{"compound": "Sr2V2O7", "space_group": "P-1", "method": "HSE06", "cell length a [angstrom]": 6.847, "lattice parameter b [angstrom]": 7.161, "lattice constant c [angstrom]": 7.263}
{"compound": "Sr2HgPd4Sb3", "space_group": "P-4m2", "method": "r²SCAN", "cell length a [angstrom]": 4.691, "lattice constant c [angstrom]": 10.60, "density [g/cm3]": 8.307, "mean NN distance [angstrom]": 2.824, "mean nearest-neighbour (NN) distance of mercury for a coordination number of 4 [angstrom]": 2.715}
{"compound": "CaHfIr", "space_group": "P4/nmm", "method": "r²SCAN", "cell length a [angstrom]": 4.504, "lattice constant c [angstrom]": 7.222}
{"compound": "Mo2SeS3", "space_group": "Pm", "method": "HSE06+D3", "cell length a [angstrom]": 5.482, "lattice parameter b [angstrom]": 3.167, "lattice constant c [angstrom]": 6.573, "density [g/cm3]": 5.558, "mean NN distance [angstrom]": 2.401, "angle between the a and c axes of the conventional cell [°]": 106.1}
{"compound": "AgAlSTe", "space_group": "I2_12_12_1", "method": "r²SCAN", "cell length a [angstrom]": 5.896, "lattice parameter b [angstrom]": 6.283, "lattice constant c [angstrom]": 11.06}
{"compound": "KYRuH6", "space_group": "F-43m", "system": "Sr dopant on a K site (Sr_K), 1 of 8 replaced", "method": "r²SCAN", "cell length a [angstrom]": 7.291, "average distance from the impurity site to the 12 nearest atoms [angstrom]": 2.548, "volume change per atom [%]": 0.206}
{"compound": "MgScAu2Si2", "space_group": "Amm2", "system": "Sn dopant on a Si site (Sn_Si), 1 of 8 replaced", "method": "r²SCAN", "cell length a [angstrom]": 6.956, "lattice parameter b [angstrom]": 4.229, "lattice constant c [angstrom]": 7.322, "average distance from the impurity site to the 7 nearest atoms [angstrom]": 2.808, "volume change per atom [%]": 2.678}
{"compound": "FeIr4ZnGa2", "space_group": "P4/mmm", "system": "Sn dopant on a Ga site (Sn_Ga) (site 1 of 2), 1 of 8 replaced", "method": "GGA-PBEsol", "cell length a [angstrom]": 4.263, "lattice constant c [angstrom]": 6.019, "average distance from the impurity site to the 8 nearest atoms [angstrom]": 2.669, "volume change per atom [%]": 1.525}
{"compound": "Cd3STe2", "space_group": "Imm2", "method": "HSE06", "cell length a [angstrom]": 4.480, "lattice parameter b [angstrom]": 13.47, "lattice constant c [angstrom]": 6.310, "density [g/cm3]": 5.448, "mean NN distance [angstrom]": 2.651, "shortest nearest-neighbor distance [angstrom]": 2.552}
{"compound": "Ag4Al", "space_group": "C2/m", "system": "Pd substituting for Ag, 1 in 24", "method": "GGA-PBEsol", "cell length a [angstrom]": 9.027, "lattice parameter b [angstrom]": 4.047, "lattice constant c [angstrom]": 6.259, "average distance from the impurity site to the 12 nearest atoms [angstrom]": 2.813, "volume change per atom [%]": -0.523}
{"compound": "Ba2OsH6", "space_group": "Fm-3m", "method": "HSE06", "cell length a [angstrom]": 8.030, "density [g/cm3]": 6.040, "mean NN distance [angstrom]": 1.984, "shortest nearest-neighbor distance [angstrom]": 1.736}
{"compound": "wurtzite InAs", "space_group": "P6_3mc", "system": "Ru dopant on an In site (Ru_In), 5.56% Ru substitution", "method": "r²SCAN", "cell length a [angstrom]": 4.297, "lattice constant c [angstrom]": 7.049, "average distance from the impurity site to the 4 nearest atoms [angstrom]": 2.385, "volume change per atom [%]": -1.085}
{"compound": "Nb2CSe2", "space_group": "R-3m", "method": "r2SCAN+D3(BJ)", "cell length a [angstrom]": 3.320, "lattice constant c [angstrom]": 27.23, "density [g/cm3]": 6.819, "mean NN distance [angstrom]": 2.391, "avg. interlayer spacing [angstrom]": 9.075}
{"compound": "A15 Nb3Pt", "method": "r²SCAN", "cell length a [angstrom]": 5.168, "density [g/cm3]": 11.40, "mean NN distance [angstrom]": 2.660, "mean nearest-neighbour (NN) distance of niobium for a coordination number of 14 [angstrom]": 3.003, "lab value": "a = 5.155 Å, density 11.5 g/cm³"}
{"compound": "CdGeN2", "system": "(010) film, about 14 Å thick (on the ordered crystal's own axes)", "method": "GGA-PBEsol", "cell length a [angstrom]": 5.424, "lattice parameter b [angstrom]": 5.613, "mean NN distance [angstrom]": 1.929, "distance between the outermost atomic planes [angstrom]": 12.61}
{"compound": "Cd4Zn4S3Se5", "space_group": "P3m1", "system": "Sb substituting for Se (site 2 of 5), 1 in 15", "method": "r²SCAN", "cell length a [angstrom]": 4.080, "lattice constant c [angstrom]": 27.33, "average distance from the impurity site to the 4 nearest atoms [angstrom]": 2.734, "volume change per atom [%]": 0.689}
{"compound": "MoSi2-type Cr2Al", "system": "Sc dopant on an Al site (Sc_Al), 1 of 9 replaced", "method": "r²SCAN", "cell length a [angstrom]": 2.941, "lattice constant c [angstrom]": 8.742, "average distance from the impurity site to the 14 nearest atoms [angstrom]": 2.774, "volume change per atom [%]": 2.080}
{"compound": "Ag8CuIn5", "space_group": "P3m1", "system": "Pt dopant on an Ag site (Pt_Ag) (site 2 of 8), 4.17% Pt substitution", "method": "r²SCAN", "remark": "doubtful: the cells may differ in a second way, such as a distortion that only some of them made, so their differences needn't come from the stated change", "cell length a [angstrom]": 3.041, "lattice constant c [angstrom]": 34.38, "average distance from the impurity site to the 12 nearest atoms [angstrom]": 2.963, "volume change per atom [%]": 0.197}
{"compound": "UNi5", "space_group": "F-43m", "method": "r²SCAN", "cell length a [angstrom]": 6.696, "lab value": "a = 6.78 Å (UNi5 type (AuBe5 type), cubic, X-ray diffraction)"}
{"compound": "Hf3N", "space_group": "P6_322", "system": "Zr dopant on a Hf site (Zr_Hf), 1 of 18 replaced", "method": "r²SCAN", "cell length a [angstrom]": 5.567, "lattice constant c [angstrom]": 5.191, "average distance from the impurity site to the 2 nearest atoms [angstrom]": 2.260, "volume change per atom [%]": 0.300}
{"compound": "As2Te3", "space_group": "P-1", "system": "Bi dopant on an As site (Bi_As), 1 of 18 replaced", "method": "r2SCAN+D3(BJ)", "cell length a [angstrom]": 4.060, "lattice parameter b [angstrom]": 4.063, "lattice constant c [angstrom]": 10.26, "average distance from the impurity site to the 6 nearest atoms [angstrom]": 3.089, "volume change per atom [%]": 1.760}
{"compound": "BiCoO3", "space_group": "Pnma", "method": "HSE06", "cell length a [angstrom]": 5.407, "lattice parameter b [angstrom]": 7.527, "lattice constant c [angstrom]": 5.292, "density [g/cm3]": 9.743, "mean NN distance [angstrom]": 2.008, "shortest nearest-neighbor distance [angstrom]": 1.927}
{"compound": "In7GaSe4S4", "space_group": "P1", "method": "r2SCAN+D3(BJ)", "cell length a [angstrom]": 3.902, "lattice parameter b [angstrom]": 6.774, "lattice constant c [angstrom]": 17.13}
{"compound": "CdAl2S3Se", "space_group": "P1", "system": "P dopant on a Se site (P_Se), 1 of 5 replaced", "method": "r²SCAN", "cell length a [angstrom]": 5.626, "lattice parameter b [angstrom]": 5.683, "lattice constant c [angstrom]": 6.445, "average distance from the impurity site to the 3 nearest atoms [angstrom]": 2.399, "volume change per atom [%]": 0.173}